First-principles data

compound	space group	system	method	remark	result	experimental value
HfZrCN	No. 10	initial structure: P2/m, variant 1	DFT (PBEsol)	-	a 5.616 angstrom; unit-cell parameter b 3.240 angstrom; lattice constant c 5.617 angstrom; volumetric mass density 10.20 g/cm3; mean nearest-neighbour distance 2.288 angstrom; lattice parameter β (conventional cell) 109.5 °	-
PtSSe	-	sheet	DFT (PBEsol)	-	calculated VBM–CBM gap 1.44 eV	-
CuPt-ordered In₂AsSb	-	-	DFT (PBE)	doubtful	average DOS within approximately ±0.2 eV of the Fermi level 0.029 states/eV per atom	-
Co₃Ir	No. 25	-	DFT (PBE)	-	a 2.610 angstrom; unit-cell parameter b 4.124 angstrom; lattice constant c 4.430 angstrom; volumetric mass density 12.85 g/cm3; mean nearest-neighbour distance 2.524 angstrom; minimum first-shell coordination distance d_min of Co 2.509 angstrom	-
MgZnW₂O₈	No. 3	-	PET-OMat-S (machine-learned potential)	-	bulk modulus B_0 136 GPa	-
RuRhAl₂	No. 123	-	DFT (PBEsol)	-	average DOS within approximately ±0.2 eV of the Fermi level 0.419 states/eV per atom; mean Fermi velocity ⟨v_F⟩ 5.434 10⁵ m/s; shear modulus (VRH average) 120.5 GPa; Young's modulus (Voigt–Reuss–Hill average) 305.1 GPa; elastic stiffness constant C11 364.4 GPa; elastic stiffness constant C12 144.0 GPa	-
In2AlPSb2	I-4m2	-	PET-OMAD-S (machine-learned potential)	-	elastic stiffness constant C44 32.34 GPa; ν_H 0.290; empirically estimated Vickers hardness 3.723 GPa; longitudinal acoustic velocity (polycrystalline average) 4.090 km s⁻¹; polycrystalline transverse sound velocity 2.223 km s⁻¹; θ_D from the mean sound velocity 239.1 K	-
HfSiW₂O₁₀	No. 25	fixed HfGeW₂O₁₀ cell	DFT (PBEsol)	doubtful	average DOS within approximately ±0.4 eV of the Fermi level 0.078 states/eV per atom	-
α-CsSnI3	Pm-3m	+2.4% uniaxial strain along [111]	DFT (PBEsol)	-	atomic volume 47.0 Å3/atom	unstrained CsSnI3 (Pnma): volume 43.59 Å³/atom (300 K, diffraction)
Pb₂F₂ClBr	No. 99	-	PET-MAD-S 1.6 (machine-learned potential)	without LO-TO splitting	highest Γ-point phonon frequency 280 cm⁻¹	-
Pb₅C₃Ge₂	No. 160	-	DFT-LDA	-	volumetric mass density 9.877 g/cm3; mean nearest-neighbour distance 2.282 angstrom; a 3.310 angstrom; lattice constant c 64.71 angstrom; mean radius of the first coordination shell around the lead site 3.023 angstrom	-
CuFeCoAu	No. 25	biaxially strained by -1.6% in the (001) plane	DFT (PBE)	-	a 2.936 angstrom; unit-cell parameter b 2.977 angstrom; lattice constant c 6.146 angstrom; volumetric mass density 11.60 g/cm3; mean nearest-neighbour distance 2.517 angstrom; minimum first-shell coordination distance d_min of Au 2.697 angstrom	-
Bi₄GeTe₇	No. 164	-	DFT-LDA	-	atomic volume 31.8 Å3/atom	-
ilmenite-type MnGeO3	R-3	+2% uniaxial strain along [0001], other dimensions held	DFT (PBEsol)	-	magnetic moment 0.00 μB per atom	-
beta-HGaO₂	-	pressure: 10 GPa	DFT (PBE)	-	a 2.959 angstrom; unit-cell parameter b 4.284 angstrom; lattice constant c 4.879 angstrom; volumetric mass density 5.516 g/cm3; mean nearest-neighbour distance 1.372 angstrom; ⟨d⟩ from the Ga site to its 6 NNs 1.997 angstrom	HGaO2 (orthorhombic, Pnma) at ambient pressure: density 5.23 g/cm³ (298 K)
ZB InAs	-	biaxially strained by +1% in the (001) plane	GFN1-xTB (tight binding)	-	strain energy E_s 0.712 meV/atom; average in-plane stress (tensile positive) 0.400 GPa	-
MnHI	No. 194	-	DFT (PBE)	-	volumetric mass density 3.909 g/cm3; mean nearest-neighbour distance 2.146 angstrom; a 5.042 angstrom; lattice constant c 7.055 angstrom; ⟨d⟩ from the Mn site to its 2 NNs 1.764 angstrom	-
Sr₂MgWO₆	No. 225	-	HSE06@PBE	-	calculated smallest direct gap 4.722 eV	Sr2MgWO6 (I4/m): optical gap 3.6 eV (onset of absorption, approximate)
IrCo₄Ni₂	No. 8	-	DFT-LDA	-	atomic volume 10.7 Å3/atom	-
Ga4N3Cl3	-	sheet	DFT (PBE)	-	hole effective mass (harmonic mean over directions) 2.311 mₑ	-
AgLiClBr	No. 156	biaxially strained by +2% in the (101̄0) plane	PET-OMAD-S (machine-learned potential)	-	strain energy E_s 1.379 meV/atom; average in-plane stress (tensile positive) 0.458 GPa	-
ThHf₂O₆	No. 12	-	DFT (PBEsol)	without LO-TO splitting	highest Γ-point phonon frequency 719 cm⁻¹	-
W₂V₂S₅Te₃	No. 8	biaxially strained by +2.4% in the (100) plane	r2SCAN+rVV10	-	average DOS within approximately ±0.4 eV of the Fermi level 0.397 states/eV per atom; strain energy E_s 14.25 meV/atom; average in-plane stress (tensile positive) 4.622 GPa	-
PdNiIn₃	No. 156	+1.5% axial strain along [112̄0] at fixed cross-section	DFT (PBE)	-	average DOS within approximately ±0.2 eV of the Fermi level 0.339 states/eV per atom; strain energy E_s 1.835 meV/atom; uniaxial stress (tension positive) 1.907 GPa	-
Pb₂Ge₅C	No. 156	-	MACE-MPA-0 (machine-learned potential)	-	lowest zone-center optical phonon frequency (negative if imaginary) 26.91 cm⁻¹	-
Na2LiS3	Amm2	-	DFT (PBEsol)	-	a 5.170 angstrom; unit-cell parameter b 12.74 angstrom; lattice constant c 7.337 angstrom; volumetric mass density 2.049 g/cm3; mean nearest-neighbour distance 2.449 angstrom	-
BiRuAl₂O₆	No. 146	pressure: 5 GPa	r2SCAN meta-GGA	-	average DOS within approximately ±0.2 eV of the Fermi level 0.376 states/eV per atom; spin polarization near the Fermi level -99.93 %; maximum atom-resolved spin moment 0.789 μ_B	-
Cs₂MoNaF₆	No. 225	biaxially strained by -2.4% in the (111) plane	HSE06@PBE	-	calculated VBM–CBM gap 4.28 eV	-
Ga₂NP	No. 156	fixed Ga₂NAs cell	PBE+D3	-	average DOS within approximately ±0.2 eV of the Fermi level 0.099 states/eV per atom	-
PtNi₃Si₄	No. 6	biaxially strained by -1% in the (001) plane	PET-OMat-S (machine-learned potential)	-	strain energy E_s 2.137 meV/atom; average in-plane stress (tensile positive) -2.658 GPa	-
V₂TaNbO₈	No. 44	AFM, alternating (001) planes	DFT (PBEsol)	doubtful	average DOS within approximately ±0.4 eV of the Fermi level 0.522 states/eV per atom	-
KBiHf₂O₆	No. 38	starting from the monoclinic Cm structure	MACE-MPA-0 (machine-learned potential)	-	atomic volume 14.5 Å3/atom	-